First-principles data

Ta3Si4C5Ge2 in Cm, No. 8 by MACE-MPA-0 (machine-learned potential) => Hill shear modulus 68.08 GPa, E_VRH 174.3 GPa, Hill-averaged Poisson ratio 0.280, longitudinal wave speed cL in a polycrystal 5.251 km/s, transverse wave speed cT in a polycrystalline solid 2.903 km/s, elastic-constant Debye temperature TD 413.5 K
Ni3Al4 in Cm, No. 8 by WC => near-Fermi-level density of states (DOS, window half-width ≈ 0.2 eV) 0.334 states/eV per atom
PbTi2HfO6 in R32 by HSE06 hybrid DFT => magnetic moment per atom 0.20 μB per atom
InGa3Se4 in P3m1, +1.2% uniaxial strain along [11-20] by HSE06+D3(BJ) => calculated E_gap 1.27 eV
ZnCdSn2O6 in R3, No. 146 by GGA-PBEsol => theoretical density 6.956 g/cm^3, mean nearest-neighbour distance 2.065 Å, cell parameter a 5.415 Å, lattice parameter c 14.42 Å, ⟨dNN⟩ (Zn site, 6-fold coordination) 2.172 Å
SnSiGe2 in Cm, No. 8, -1% equibiaxial strain in (001) by PBE0 => calculated direct gap Eg,dir 1.253 eV
TaS2, sheet by GGA-PBE => WF 5.06 eV
ScPt in Pm-3m, No. 221, lattice parameters set to ScRu values by GGA-PBEsol => mean Fermi speed 7.974 10⁵ m/s
Fe3AuAlB7 in Pm, No. 6 by rSCAN => near-Fermi-level density of states (DOS, window half-width ≈ 0.4 eV) 0.296 states/eV per atom, electron spin polarization in an energy window around EF -2.85 %, largest single-site spin moment (m_max) 0.550 μ_B
TiWO5 in I4mm by DFT-LDA => calculated E_gap 0.58 eV
CdZn3Se4 in Pmm2, +3.6% biaxial strain in the (100) plane by SevenNet-0 (machine-learned potential) => V/N 26.1 Å³ per atom
Hf3ZrN2 in Imma, No. 74 by GGA-PBEsol => near-Fermi-level density of states (DOS, window half-width ≈ 0.4 eV) 0.444 states/eV per atom
CrNi3Tl2Se4 in P-4m2, No. 115, -1% strain applied along the [001] axis by GGA-PBE => magnetic moment per atom 0.23 μB per atom
Y2ScBN4 in Cm, No. 8, lattice parameters set to Y2AlBN4 values by r2SCAN+rVV10 => calculated E_gap 1.89 eV
In4GaP2As3 in R3m by GGA-PBE => V/N 27.2 Å³ per atom
Hf2WMoSi8 in Cmm2 by r2SCAN meta-GGA => near-Fermi-level density of states (DOS, window half-width ≈ 0.4 eV) 0.346 states/eV per atom
Bi2Cr3SbO9 in C2/m, No. 12 by r2SCAN meta-GGA => largest single-site spin moment (m_max) 2.820 μ_B
Sr2Hg4CdAl in R-3m, No. 166 by PET-OMAD-S (machine-learned potential) (remark: without LO-TO splitting) => top zone-centre optical mode 136 cm^-1
CaZnSi2O6 clinopyroxene by HSE06@PBE => calculated E_gap 6.23 eV
VAl3O6 in R3, No. 146, +1% equibiaxial strain in (0001) by GGA-PBE => V/N 9.3 Å³ per atom
rhombohedral KNbO3 by GGA-PBE => bulk elastic modulus 99 GPa [measured: KNbO3 (orthorhombic, Amm2): bulk modulus = 143 GPa (300 K, isothermal, Murnaghan fit to 12 GPa, high-pressure X-ray diffraction)]
YScGa2N4 in Cm, No. 8 by r2SCAN meta-GGA => calculated E_gap 1.70 eV
Hf2WTiO8 in Pm, No. 6 by PW91 => near-Fermi-level density of states (DOS, window half-width ≈ 0.4 eV) 0.348 states/eV per atom, electron spin polarization in an energy window around EF 32.15 %, largest single-site spin moment (m_max) 0.341 μ_B
ZrSiO4 in F-43m, No. 216 by r2SCAN meta-GGA => calculated E_gap 5.44 eV [measured: ZrSiO4 (I41/amd): band gap = 7.1 eV (estimate from synchrotron-excited luminescence spectra)]
B1 BaS by r2SCAN meta-GGA => theoretical density 4.248 g/cm^3, mean nearest-neighbour distance 3.211 Å, cell parameter a 6.422 Å, ⟨dNN⟩ (Ba site, 6-fold coordination) 3.211 Å [measured: density = 4.25 g/cm³, a = 6.37 Å (rocksalt, 298 K)]
HgZnTe2 in P3m1 by GGA-PBEsol (remark: without LO-TO splitting) => top zone-centre optical mode 174 cm^-1
HfSi6C7 in R3m by r2SCAN meta-GGA => harmonic mean of the directional hole effective masses 0.790 m_e
Zr2GeSiO8 in I-4m2, No. 119 by rigid-ion Morse (force field) => V/N 11.4 Å³ per atom
Co2WMoO8 in P2, No. 3 by r2SCAN+rVV10 => largest single-site spin moment (m_max) 2.667 μ_B
Mn2CoNi in Pmmm, No. 47 by WC => near-Fermi-level density of states (DOS, window half-width ≈ 0.4 eV) 1.298 states/eV per atom, largest single-site spin moment (m_max) 2.366 μ_B
MoSTe in R3m, +3.6% biaxial strain in the (0001) plane, other dimensions held by rev-vdW-DF2 => lowest zone-center optical phonon frequency (negative if imaginary) 155.2 cm^-1
RuRhTi2 in P4/mmm by PET-OMat-S (machine-learned potential) => elastic stiffness c44 66.23 GPa, Hill-averaged Poisson ratio 0.353, longitudinal wave speed cL in a polycrystal 5.697 km/s, transverse wave speed cT in a polycrystalline solid 2.718 km/s, elastic-constant Debye temperature TD 371.0 K